| crystal | space group | case | method | remark | result | experiment |
|---|---|---|---|---|---|---|
| GaAl2N3 | #8 | - | GGA-PBE | - | a-axis lattice constant 11.57 Å; lattice constant b 3.158 Å; c-axis length 7.475 Å; ρ 4.168 g/cc; mean distance to the closest neighbouring atom 1.911 Å; β angle of the conventional unit cell 104.9 ° | - |
| AlB3P4 | #44 | - | LDA | - | computed smallest direct gap 0.831 eV | - |
| Mo2Ni | P-3m1 | - | MACE-MPA-0 (machine-learned potential) | - | enthalpy of formation 0.25 eV per atom | - |
| MnTa2W2Cr | C2/m | - | r²SCAN | - | electronic density of states near the Fermi level (within about 0.2 eV) 0.706 states/eV per atom; spin polarization around the Fermi energy 42.43 %; largest on-site spin moment 2.547 μB | - |
| Cu2NiSn | #59 | +1.5% biaxial strain in the (001) plane | GGA-PBEsol | - | electronic density of states near the Fermi level (within about 0.2 eV) 0.429 states/eV per atom; strain energy per atom 3.881 meV atom⁻¹; mean biaxial stress (tension positive) 3.018 GPa | - |
| wurtzite indium arsenide | - | +1% uniaxial strain along [1-100] | PET-OMAD-S (machine-learned potential) | without LO-TO splitting | highest Γ-point phonon frequency 208 cm⁻¹ | InAs (P63mc): highest zone-centre phonon 217.2 cm⁻¹ (nanostructure, 78 K, Raman scattering) |
| alumotantite (aluminum tantalate) | - | - | GGA-PBEsol | - | mean atomic volume 10.0 Å^3/atom | volume 10.06 Å³/atom (diffraction) |
| β-tridymite SiO2 | P63/mmc | at 4 GPa | PBE+D3(BJ) | - | mean atomic volume 16.8 Å^3/atom | SiO2 (P63/mmc) at ambient pressure: volume 15.23 Å³/atom (diffraction) |